Crystal & Space group & System & Functional & Computed direct band gap [eV] & experimental value \\
\hline
lithium niobium oxide (LiNb₃O₈) & No. 8 & - & v2-sregTM & 2.539 & LiNb3O8 (P21/c): band gap = 3.71 eV (powder, diffuse reflectance) \\
sodium nitride (NaN₃) & No. 140 & - & DFT (LDA) & 3.604 & - \\
GeBi₂Te₄ & No. 166 & -3.6% uniaxial strain along [1-100] & r2SCAN+rVV10 & 0.780 & unstrained GeBi2Te4 (trigonal, R-3m): band gap = 0.19 eV \\
HfZr4Se10 & P-3m1 & - & DFT-HSE06 & 1.797 & - \\